Simulation summary

MS-PBEl run on Pt₃Co (space group I4/mmm, #139) finished: net magnetization = 0.6 Bohr magnetons per atom; vs lab value: Co0.25Pt0.75 (Pm-3m): saturation moment per atom = 0.61 μB
r²SCAN run on NiIr₇ (space group Fm3̄m, #225), +3% uniaxial deformation along [110] finished: net magnetization = 0.3 Bohr magnetons per atom
vdW-DF-cx run on Sr2YFe3O9 (space group P-3m1) finished: net magnetization = 0.6 Bohr magnetons per atom
HSE run on AuNiCr₂ (space group P4/mmm, #123), +1.2% uniaxial deformation along [110] finished: net magnetization = 0.2 Bohr magnetons per atom
LDA+U run on NiBaC₂O₆ (space group R3̄m, #166) (remark: not the ground state) finished: net magnetization = 0.2 Bohr magnetons per atom
DFT-LDA run on FeNi3 (space group I4/mmm), on the lattice of FePd3 finished: net magnetization = 1.2 Bohr magnetons per atom; vs lab value: unstrained FeNi3 (Cu3Au type, Pm-3m): saturation moment per atom = 1.2 μB (0 K, ordered state)
DFT-LDA run on AuAlMn₂ (space group P4/mmm, #123) finished: net magnetization = 1.3 Bohr magnetons per atom
HSE run on Ni₆PdPt₂Fe₃ (space group Pmm2, #25), P = 7.5 GPa finished: net magnetization = 1.4 Bohr magnetons per atom